First-principles data

With SCAN+rVV10, we obtain for indium orthotantalate (InTaO₄) in Cmmm (under biaxial strain of +3% in the (001) plane) a volume of 12.8 A^3/atom. Measurements on unstrained InTaO4 (P2/c) find a volume of 11.98 Å³/atom (diffraction). With rigid-ion Morse (force field), we obtain for Sr₃ZnO₄ (strontium zinc oxide) in Cmmm (remark: doubtful: it relaxed to a cell whose proportions differ from the given one's by over 8%) a volume of 15.2 A^3/atom. Calculations on SrGa2SiN4 in I-42m with PBEsol yield a volume of 12.1 A^3/atom. Calculations on ZB indium(III) phosphide with LDA yield a volume of 24.7 A^3/atom. As measured, InP (F-43m) has a volume of 25.03 Å³/atom (diffraction). With r2SCAN+rVV10+SOC, we obtain for Sr₄Te₃ (strontium telluride) in R-3m a volume of 40.7 A^3/atom. Calculations on FNa₂O₃Sb in I4mm with PBEsol yield a volume of 13.2 A^3/atom. Calculations on AgAuGeMgS₄ in I-4 with PBEsol+D3(BJ) yield a volume of 21.0 A^3/atom. With HSE06, we obtain for Nb3Pd2 in I4/mmm (-1.5% biaxial strain in the (001) plane) a volume of 16.1 A^3/atom. Calculations on intermetallic Ti₄IrRh in P4/mmm with r2SCAN-L yield a volume of 15.4 A^3/atom. Calculations on ordered CaI₀.₅Cl₁.₅ in Cm with vdW-DF3-opt1 yield a volume of 30.6 A^3/atom. With PET-OMat-S (machine-learned potential), we obtain for intermetallic MgLaNi₄ in F-43m a volume of 15.0 A^3/atom. Calculations on TlI in P21/m with r2SCAN+rVV10+SOC yield a volume of 37.8 A^3/atom. When TlI (Pm-3m) is measured, the volume is 36.99 Å³/atom (diffraction). Calculations on Ca2Au2AsSb in P3m1 with PET-MAD-S 1.6 (machine-learned potential) yield a volume of 24.0 A^3/atom. Calculations on InBiTa₂O₈ (indium bismuth tantalum oxide) in P-1 with vdW-DF3-opt1 yield a volume of 12.7 A^3/atom. Calculations on Cs2Cd2OSe2 in C2/m with r2SCAN yield a volume of 29.7 A^3/atom. Calculations on Ti6PtPd in Pm-3 with rev-vdW-DF2 yield a volume of 15.8 A^3/atom. Calculations on Ga3Al2N4P in R3m (-0.5% biaxial strain in the (10-10) plane) with r2SCAN yield a volume of 12.4 A^3/atom. With r2SCAN, we obtain for intermetallic Ca₃Ag₂Al in Cmmm a volume of 25.3 A^3/atom. Calculations on magnesium fluorotitanate (MgTiF₆) in C2/m with r2SCAN yield a volume of 14.2 A^3/atom. With PBEsol, we obtain for intermetallic Nb₃W₅ in P4/mmm a volume of 16.3 A^3/atom. With rVV10, we obtain for SrCaCdI6 in P312 a volume of 40.6 A^3/atom. Calculations on Zr3TaC2N2 in R-3m (+1.5% biaxial strain in the (0001) plane) with PBEsol yield a volume of 12.0 A^3/atom. With PET-OMAD-S (machine-learned potential), we obtain for ZrAgInSn in Pmmm a volume of 20.3 A^3/atom. With r2SCAN, we obtain for antiperovskite Ca₃OSn in Pm-3m a volume of 22.4 A^3/atom. Experiment gives it a volume of 22.59 Å³/atom (diffraction).